First-principles data

formula, space group, case, method, remark, result, experimental value
SnGeS3, P21/c, "sheet, 1 layer", HSE06, -, theoretical electronic band gap 2.73 eV, bulk SnGeS3 (P21/c): band gap = 2.23 eV
monoclinic Br2Cl2HfI2Zr, #5, -, LDA, doubtful, D(E) averaged from about 0.4 eV below to about 0.4 eV above E_F 0.614 states/eV per atom, -
tetragonal Al2CoCuIr2Ti2, #115, "neutral point defect Cu_Ir (site 2 of 2), supercell size: 32 atoms, reference: pure elements", PET-OMat-S (machine-learned potential), -, E_f 1.55 eV, -
tetragonal Cs3F7Mn, #127, "point defect Sr_Cs (10-fold site), 1 out of 12", HSE06, -, theoretical maximum bandgap in the neighbourhood of the Fermi energy 2.623 eV; theoretical E_LUMO − E_HOMO 0.131 eV; net magnetic moment of the simulation cell (spin only) 13 μB; highest spin magnetic moment among all atomic sites 3.101 μB, -
1T-S2Sn, -, "point defect Te_S, 1 out of 18", LDA, -, theoretical maximum bandgap in the neighbourhood of the Fermi energy 0.924 eV; theoretical E_LUMO − E_HOMO 0.924 eV, "undoped S2Sn (2H, P-3m1): band gap = 2.2 eV (indirect)"
(001) orthorhombic AsBaF surface, #63, 8.7 Å thick film, HSE06, doubtful: this k-mesh is coarse for a metal, workfunction 3.04 eV, -
monoclinic FeNbSe2, #14, -, LDA, -, D(E) averaged from about 0.4 eV below to about 0.4 eV above E_F 0.619 states/eV per atom; spin polarisation near the Fermi level -18.18 %; highest spin magnetic moment among all atomic sites 1.884 μB, -
trigonal Bi4SSe, #164, "point defect I_Se, 1 out of 6", r2SCAN, -, D(E) averaged from about 0.4 eV below to about 0.4 eV above E_F 0.420 states/eV per atom, -
VPd2Cu, -, "(110) film, about 8 Å thick, with Li for the outermost Cu", PBEsol, -, D(E) averaged from about 0.2 eV below to about 0.2 eV above E_F 0.983 states/eV per atom, -
orthorhombic CoIr2W, #38, "neutral point defect W_Ir (site 3 of 3), cell size N_atoms = 32", r2SCAN, doubtful, net magnetic moment of the simulation cell (spin only) 9.53 μB, -
rhombohedral HfSe8Zr3, #166, "ultrathin sheet, 3-layer", r2SCAN+D3(BJ), -, energy of cleavage 0.34 J m-2, -
(010) monoclinic Ti4W surface, #11, 9.1 Å thick film, optPBE-vdW, -, workfunction 4.46 eV, -
hexagonal NaSe, #194, "point defect Sb_Se, 1 out of 16", PBEsol, -, net magnetic moment of the simulation cell (spin only) 0.988 μB; highest spin magnetic moment among all atomic sites 0.238 μB, -
(11-20) rhombohedral AsInSeZn surface, #160, 12.5 Å thick film, LDA, -, VBM depth below vacuum 5.36 eV, -
Ti3Ir2Sn3, P-62m, "Hf substituting for Ti, 1 in 9", PBEsol, -, substitution energy E_sub -0.01 eV, -
TiCo2Al2, I4mm, "(110) surface, 11.9 Å film", HSE06, doubtful: it includes the strain energy of another functional's geometry, surface energy 2.20 J m-2, -